DFT results

[PBEsol] RhPt4 in R-3m: B0 = 290 GPa
[r²SCAN] BaMgGa3 in I-4m2, (100) surface, 11.3 Å film: D(E) averaged from about 0.2 eV below to about 0.2 eV above EF = 0.419 states/eV per atom
[r²SCAN] chalcopyrite CuInSe2 in I-42d, Tl substituting for In, 1 in 8: unit cell dimension a = 5.819 angstrom, cell length c = 11.69 angstrom, avg. dopant–NN distance (4 neighbors) = 2.707 angstrom, lattice volume change on a per-atom basis = 0.651 %
[HSE06] HfIrGe (hafnium iridium germanide) in Pnma, No. 62, (100) slab, 9.7 Å thin film: calculated Eg = 0.00 eV; vs experiment: bulk HfIrGe (Pnma): band gap 0 eV (a metal, no gap)